Computed values

- Sc$_4$N$_3$ (R$\bar{3}$m): r²SCAN magnetization M 0.00 μB/atom
- Cu$_6$SbAs (I2$_1$3): r²SCAN magnetization M 0.00 μB/atom
- MnFe4Si3 (Cmcm): r²SCAN magnetization M 0.00 μB/atom [experimental value: MnFe4Si3 (alloy, P63/mcm): saturation moment per atom 0.9523 μB (20 K, vibrating-sample magnetometry)]
- SnMg$_{30}$Se$_{32}$ (Pm$\bar{3}$m): r²SCAN+rVV10 magnetization M 0.00 μB/atom
- Co$_6$Gd$_2$Ba$_2$B$_6$Br (P4/nmm): r²SCAN (remark: the magnetic order is undecided) magnetization M 0.00 μB/atom
- antiperovskite AlLa$_3$C: r²SCAN+rVV10 magnetization M 0.00 μB/atom
- IrPt$_7$O$_{15}$F (R3): B3LYP magnetization M 0.00 μB/atom
- Zr$_{20}$Y$_{17}$N$_{40}$ (R3m): GGA-PBEsol magnetization M 0.00 μB/atom
- VAg$_2$CsO$_4$ (I$\bar{4}$2m): r²SCAN+rVV10 magnetization M 0.00 μB/atom
- RuZr$_2$BaGe (P4/nmm): GGA-PBEsol magnetization M 0.00 μB/atom
- CuNiSr (P$\bar{3}$m1): GGA-PBEsol magnetization M 0.00 μB/atom
- AlFe$_3$HfSc (P6$_3$mc): r²SCAN magnetization M 0.00 μB/atom
- Ti$_2$TlRbO$_5$ (C2/m): r²SCAN magnetization M 0.00 μB/atom
- WRu15Si16 (Fm-3m): r²SCAN magnetization M 0.00 μB/atom
- PtHg (P4/mmm): r²SCAN magnetization M 0.00 μB/atom
- Ca2IrSi (R3m): r²SCAN+rVV10 magnetization M 0.00 μB/atom